Computed values

Task: estimate the r2SCAN result for MgSi2B12 in Pbam.
Answer: bulk modulus 172 GPa

Q: What does r2SCAN give for Sr4Cu(AsO4)3 in I-42d?
A: The bulk modulus is 62 GPa.

Q: What does r2SCAN give for orthorhombic K1 Li1 Ta4 Te3 in Cmcm, no. 63?
A: The bulk modulus is 39 GPa.

Task: estimate the r2SCAN result for Ni5ZnTe2 in I4/mmm.
Answer: bulk modulus 30 GPa

Q: What does r2SCAN give for triclinic Cd1 Ge2 O5 in P$\bar{1}$, no. 2?
A: The bulk modulus is 139 GPa.

Task: estimate the r2SCAN result for cubic C3 N1 Ti3 V1 in Pm$\bar{3}$m, no. 221.
Answer: bulk modulus 287 GPa

Q: What does r²SCAN+rVV10 give for rhombohedral Bi1 Cs1 Te2 in R$\bar{3}$m, no. 166?
A: The bulk modulus is 29 GPa.

Task: estimate the r²SCAN+rVV10 result for cubic Al2 Ir1 Sc1 in Fm$\bar{3}$m, no. 225.
Answer: bulk modulus 158 GPa

Task: estimate the r2SCAN result for orthorhombic Al9 Ir3 Sc2 in Cmcm, no. 63.
Answer: bulk modulus 145 GPa

Task: estimate the r2SCAN result for orthorhombic B16 Ir1 Ru7 in Imm2, no. 44.
Answer: bulk modulus 297 GPa

Q: What does PBEsol give for perovskite strontium cerium oxide?
A: The bulk modulus is 122 GPa.
In the lab, it shows a bulk modulus of 110.1 GPa (orthorhombic perovskite (Pbnm), powder, equation of state).

Q: What does r²SCAN+U give for GeMo31O47N in P1?
A: The bulk modulus is 197 GPa.

Q: What does r2SCAN give for rhombohedral Co13 Mn8 Sb8 in R3m, no. 160?
A: The bulk modulus is 159 GPa.

Q: What does r2SCAN give for orthorhombic La2 O1 Sn1 in Cmcm, no. 63?
A: The bulk modulus is 66 GPa.

Task: estimate the r2SCAN result for orthorhombic Ge2 Mo1 N4 in Imma, no. 74.
Answer: bulk modulus 236 GPa

Q: What does r2SCAN give for tetragonal Cu1 Nb3 in P4/nmm, no. 129?
A: The bulk modulus is 173 GPa.

Task: estimate the r²SCAN+rVV10 result for CaMgSnTe3 in P3m1.
Answer: bulk modulus 46 GPa

Task: estimate the r2SCAN result for ZnAl2ZrN4 in Pc.
Answer: bulk modulus 179 GPa

Q: What does r2SCAN give for Sr2PbO4 in Pbam?
A: The bulk modulus is 104 GPa.

Task: estimate the PBEsol result for orthorhombic Ca1 Ir1 Ni1 in Imma, no. 74.
Answer: bulk modulus 145 GPa

Task: estimate the r2SCAN result for hexagonal B4 C1 Cs1 N3 in P6$_{3}$/mmc, no. 194.
Answer: bulk modulus 89 GPa

Q: What does r²SCAN+U give for Cu3Ge2Ta2O12 in Pn-3?
A: The bulk modulus is 243 GPa.

Q: What does PBEsol give for tetragonal Nb4 S1 Sb4 Se3 Si8 Zr4 in P4mm, no. 99?
A: The bulk modulus is 135 GPa.

Task: estimate the r2SCAN result for orthorhombic O5 Tl2 Zr1 in Pnma, no. 62.
Answer: bulk modulus 127 GPa

Q: What does r2SCAN give for HfZr3Fe6Al2 in Cm?
A: The bulk modulus is 127 GPa.

Q: What does r²SCAN+U give for monoclinic Cu2 Mg1 Mn2 O6 in C2/m, no. 12?
A: The bulk modulus is 129 GPa.

Q: What does r2SCAN give for monoclinic B1 Ca1 O6 Si1 Y1 in Cm, no. 8?
A: The bulk modulus is 122 GPa.

Q: What does r2SCAN give for hexagonal N3 O6 Rb2 Zr6 in P6$_{3}$/mcm, no. 193?
A: The bulk modulus is 116 GPa.

Q: What does r²SCAN+rVV10 give for triclinic As14 Mg25 Sn2 in P1, no. 1?
A: The bulk modulus is 53 GPa.

Task: estimate the r2SCAN result for rhombohedral Li6 N14 Ta7 in R$\bar{3}$, no. 148.
Answer: bulk modulus 138 GPa

Task: estimate the r2SCAN result for trigonal Ge1 O8 Si3 in P3$_{2}$21, no. 154.
Answer: bulk modulus 42 GPa

Task: estimate the r²SCAN+rVV10 result for Sr2MgCl6 in P-3.
Answer: bulk modulus 42 GPa